Simulation summary

ordered VSi0.5Ge0.5 (P2_1) by DFT-r2SCAN → density 6.168 g/cm^3, avg. NN distance rNN 2.412 angstrom, a 4.775 angstrom, unit-cell edge length b 4.777 angstrom, cell length c 4.783 angstrom, lattice angle β of the conventional cell 90.78 °
ordered HgMo0.5W0.5O4 (C2) by CHGNet 0.3.0 (machine-learned potential) → K0 50 GPa
Mn2InB2 (Cmmm) by PET-OMat-S (machine-learned potential) → formation enthalpy -0.2 eV/atom
Ga4SiO8 (C2/m) by r²SCAN+D4 → one-third of the trace of the high-frequency dielectric tensor 3.469, direction-averaged n(0) 1.863
Na2La4Ta2S11O (P1), at 6 GPa by r²SCAN+D3(BJ) → one-third of the trace of the high-frequency dielectric tensor 7.529, direction-averaged n(0) 2.744
elpasolite Cs2KInF6 by DFT-PBEsol → lowest optical phonon frequency at Γ (imaginary shown as negative) -37.82 cm⁻¹
Cu2O (Cmcm) by DFT-HSE06 → calculated bandgap 2.0 eV [experimental value: Cu2O (cubic, Pn-3m): band gap 2.17 eV (298 K)]
ordered In0.25Ga0.5Al0.25As (Amm2), -3% uniaxial strain along [100] by PET-OMat-S (machine-learned potential) (remark: without LO-TO splitting) → top zone-centre optical mode 341 cm⁻¹
V4LiCuC2 (P-6m2) by DFT-r2SCAN → formation enthalpy -0.2 eV/atom
MgHg2Zn3Se6 (P3m1) by PET-OMAD-S+D3(BJ) (machine-learned potential) → K0 58 GPa
WP2 (C2/m), -1.5% uniaxial strain along [100] by HSEsol → calculated bandgap 0.0 eV [experimental value: unstrained WP2 (Cmc21): band gap 0 eV (a metal, no gap)]
In2CdF4 (I4/mmm), +1.2% biaxial strain in the (001) plane by PBEsol0 → calculated bandgap 1.9 eV
PdRuF6 (R-3), -1% biaxial strain in the (0001) plane by SevenNet-0 (machine-learned potential) → lowest optical phonon frequency at Γ (imaginary shown as negative) 109.8 cm⁻¹
ordered Cd0.4Zn0.6O (R-3m) by DFT-r2SCAN → cell volume per atom 11 Å³ per atom
P2Se (P21/m), -0.75% biaxial strain in the (001) plane by HSE06+D3(BJ) → cell volume per atom 19 Å³ per atom
LiCu3 (Pm-3m) by HSEsol (remark: doubtful) → mean magnitude of the group velocity on the Fermi surface 9.630 10⁵ m/s